Simulation summary

crystal	space group	system	observed	functional	remark	result
FeSbAs	Pmn2₁	+1% biaxial strain in the (001) plane	-	GGA-PBE	-	strain-induced change in total energy 3.013 meV per atom; mean in-plane stress (negative in compression) 2.732 GPa
ordered Zn₀.₅Cd₀.₅In₂Se₄	C2	+1% uniaxial strain along [001], other dimensions held	-	GGA-PBEsol	-	average electron effective mass 0.10 m_e
K₂PdCl₄	P4/mmm	+1.5% biaxial strain in the (001) plane	-	GGA-PBEsol	-	lowest zone-center optical phonon frequency (negative if imaginary) 72.72 cm-1
Ag₂PbGeTe₄	Ama2	-0.8% biaxial strain in the (001) plane	-	r²SCAN	-	a-axis length 11.10 Å; b-axis length 11.36 Å; unit cell dimension c 7.995 Å; mass density 6.631 g/cm^3; average nearest-neighbour interatomic distance 2.702 Å; smallest first-neighbour distance of lead 3.144 Å
La₃FeAl₂O₉	P4/mmm	-	-	GGA-PBEsol	-	N(E) within ~0.4 eV of EF 0.195 states/eV per atom; spin polarization near EF -57.97 %; max. atomic spin moment ms 2.100 μB
ordered Cd₀.₅Zn₀.₅Te	P3m1	-	-	LDA	-	average volume per atom 30.4 A^3/atom
AuCdSb	F-43m	-1.2% uniaxial strain along [001]	-	PET-OMat-S (machine-learned potential)	-	average volume per atom 25.1 A^3/atom
CoPS₃	C2/m	-	ordered moment = 3.36 μB (for Co, at 4 K, by neutron diffraction, on a single crystal)	LDA	-	N(E) within ~0.2 eV of EF 0.626 states/eV per atom; max. atomic spin moment ms 0.000 μB
AgCuSn₂	P3m1	-	-	MACE-MPA-0 (machine-learned potential)	without LO-TO splitting	maximum zone-center phonon frequency (no LO-TO splitting) 166 cm-1
TiNbW₂Co₈	P3m1	+2.25% biaxial strain in the (11-20) plane	-	GGA-PBEsol	-	total magnetic moment per atom 0.18 μB/atom
MgZnO2	Cm	-	MgZnO2 (alloy, P63mc): band gap = 4.5 eV (film)	revTPSS	-	calculated Eg^dir 1.796 eV
In₂CuSn	Pm	-	-	GGA-PBEsol	-	E_form 0.05 eV atom⁻¹
MnCoPd₃Ni₃	P-4m2	-	-	PET-OMat-S (machine-learned potential)	-	lowest zone-center optical phonon frequency (negative if imaginary) 106.4 cm-1
ScCuOTe	Pmm2	-	-	GGA-PBE	-	average volume per atom 18.6 A^3/atom
InAlN2	P3m1	-	-	GGA-PBE	-	average volume per atom 13.3 A^3/atom
LiAlO2	P63/mmc	-	-	GGA-PBE	without LO-TO splitting	maximum zone-center phonon frequency (no LO-TO splitting) 948 cm-1